| Compound | Space group | Case | Method | Cell volume per atom [Å3/atom] | expt. |
|---|---|---|---|---|---|
| Ga3NPBi | P1 | - | HSE06 | 19.7 | - |
| Pd2AuCu3 | P4/mmm | - | r2SCAN+SOC | 13.6 | - |
| zinc-blende GaSb | F-43m | - | PET-OMat-S (machine-learned potential) | 30.0 | - |
| Ba4O3 | P-43m | +1.2% biaxial strain in the (111) plane | r2SCAN | 32.2 | - |
| LaYIn2O6 | Pmn2_1 | - | HSE06 | 13.4 | - |
| ZrAuLi2 | Pmm2 | - | MS2 | 17.9 | - |
| Ca2Co3Cu | R-3m | - | r2SCAN | 16.0 | - |
| ordered Zr2Ge0.5Si0.5 | I422 | - | r2SCAN+rVV10 | 19.6 | - |
| IrPt | P4/nmm | - | LDA | 14.2 | - |
| Hf5TiS6 | P-62m | -1% biaxial strain in the (0001) plane | LDA | 15.8 | - |
| two-layer pseudowollastonite (CaSiO3) | C2/c | +2% biaxial strain in the (001) plane | r2SCAN | 13.5 | unstrained CaSiO3 (C2/c): volume 13.27 Å³/atom (diffraction) |
| ZnSn2 | C2/m | - | r2SCAN | 23.5 | - |
| PdSe2Br6 | P-1 | at 4 GPa | PET-MAD-S 1.6+D3(BJ) (machine-learned potential) | 25.3 | - |
| HgSiF6 | R-3 | - | AM05 | 12.2 | - |
| In4AlGaN6 | Pm | - | r2SCAN | 13.9 | - |
| AlLaZnIn2 | I4mm | - | WC | 22.7 | - |